Interstitial O in ScHf6N8 (space group Fm-3m) was studied in r²SCAN, where its binding energy of one added O atom equals -0.21 eV, its volume that one added O atom takes up equals 11.0 Å³ and its change of the cell's net moment with one O atom added equals 0.00 μB.
the (1 1 0) W7Mo surface (space group Im-3m) was studied in r²SCAN, where its adsorption energy of H2O by r2SCAN equals -0.67 eV, its adsorption energy of NH3 by r2SCAN equals -1.09 eV and its adsorption energy of H2O less that of NH3 by r2SCAN equals 0.425 eV.
Within r²SCAN, Ca3Ni7B2 (space group R-3m) is found to have a magnetic moment of 0.00 μB per atom.
Within TASK, Mg3Al2N4 (space group C2/c) is found to have a calculated excess of the least direct gap over the band gap in TASK of 0.00 eV.
the (0001) NiCuAl surface (space group P-3m1) (no spin) was studied in r²SCAN, where its surface energy equals 1.78 J/m².
YTa3N6 (space group P21/m) was studied in r2SCANh, where its calculated least direct gap equals 1.38 eV, its calculated band gap with spin-orbit coupling equals 1.36 eV, its density equals 10.53 g/cm³ and its energy above competing phases equals 57 meV/atom.
The (0 0 1) facet of VTe2 (vanadium ditelluride) (space group C2/m) was studied in r2SCAN+rVV10, where its work function equals 5.18 eV. As measured, VTe2 (P-3m1) has a work function of 4.7 eV (film, 1 layer, (001) face, 300 K, synchrotron photoemission).
Within r²SCAN, the (0 1 0) BeB2C2 surface (space group Pmmn) is found to have an ionization energy of 3.70 eV.
Within r²SCAN, Sc2Ti2O7 (space group Fd-3m) is found to have a density of 4.20 g/cm³ and a cohesive energy of 6.88 eV/atom.
Within r²SCAN, Ti2ZnGa (space group P4/mmm) is found to have a largest atomic moment of 0.88 μB, a magnetisation of 0.00 T, a size of the spin polarisation at Fermi level of 0.00 % and a lead of parallel spins over the best other order of -19 meV per magnetic atom.
Within r²SCAN, Ti2VMo2 (space group I4/mmm) (remark: the magnetic order is undecided) is found to have a largest atomic moment of 0.44 μB, a magnetisation of 0.00 T, a size of the spin polarisation at Fermi level of 0.00 % and a lead of parallel spins over the best other order of -1 meV per magnetic atom.
Ba6Bi3O2 (space group I4/mmm) was studied in r2SCAN+rVV10, where its shear modulus equals 14 GPa and its Young's modulus equals 37 GPa.
AgAu(CN)4 (silver tetracyanoaurate) (space group P2/c) was studied in r²SCAN, where its magnetic moment equals 0.00 μB per atom.
Within r2SCAN+rVV10, Hf3Al2 (space group P42/mnm) is found to have a volume of 19.4 Å³ per atom.
Y27GeB53 (space group P-6m2) was studied in r²SCAN, where its volume equals 12.3 Å³ per atom.
Within r²SCAN, Zr8Ge7TcO32 (space group C2) is found to have a bulk modulus of 224 GPa.
LaTaON2 (space group Fmmm) was studied in r2SCANh, where its magnetic moment equals 0.00 μB per atom.
Within r²SCAN, the (1-11) surface of Ba3SrMo4O16 (space group P1) is found to have a surface energy of 0.52 J/m².
Rb2CrO4 (rubidium chromate) (space group Pnma) was studied in r2SCAN+rVV10, where its magnetic moment equals 0.00 μB per atom.
the (1 1 1) Rb2SeCl4 surface (space group P4/mmm) was studied in r²SCAN, where its surface energy equals 0.13 J/m².
the (0 1 0) ZrGa2 surface (space group Cmmm) was studied in RPBE (remark: on (010), next to Ga and Zr), where its barrier to splitting adsorbed N2 in RPBE equals 1.89 eV, its barrier to splitting gaseous N2 in RPBE equals 1.46 eV, its energy of N2's fragments side by side in RPBE equals -0.84 eV and its transition-state energy for splitting N2 in RPBE equals 1.46 eV.
Within r2SCAN+D4, La4Ir2Br (space group R-3m) is found to have a magnetic moment of 0.00 μB per atom.
BaTaS3 (space group P63/mmc) was studied in r2SCAN+rVV10, where its bulk modulus equals 59 GPa.
Within r²SCAN, Cl at an interstitial site in A15 Nb3Te is found to have a binding energy of one added Cl atom of -3.56 eV, a volume that one added Cl atom takes up of 31.9 Å³ and a change of the cell's net moment with one Cl atom added of 0.00 μB.
Within r²SCAN, the (0 0 1) MgSbF5 surface (space group P21/c) is found to have a surface energy of 0.45 J/m².
BaSn2O2(OH)2 (space group P21/m) was studied in HSE06, where its calculated band gap equals 2.65 eV.
the (1 1 0) LaNiGe2 surface (space group Cmcm) (no spin) was studied in r²SCAN, where its surface energy equals 1.18 J/m².
Within PBEsol, Na3Ir4Ge4 (space group I-43m) is found to have a shear modulus of 43 GPa and a Young's modulus of 116 GPa.
Within PBEsol, MoCrC (space group P21/c) is found to have a shear modulus of 148 GPa and a Young's modulus of 382 GPa.
the (0 0 1) Ba3AlSb3 surface (space group Cmce) was studied in r2SCAN+rVV10, where its surface energy equals 0.40 J/m².
Hf2Zr3N4 (space group C2/m) was studied in r2SCAN+rVV10, where its magnetic moment equals 0.00 μB per atom.
Within r2SCAN+rVV10, MnNi3Ge2 (space group P21/m) is found to have a largest atomic moment of 3.57 μB, a magnetisation of 0.00 T, a size of the spin polarisation at Fermi level of 0.00 % and a lead of parallel spins over the best other order of -12 meV per magnetic atom.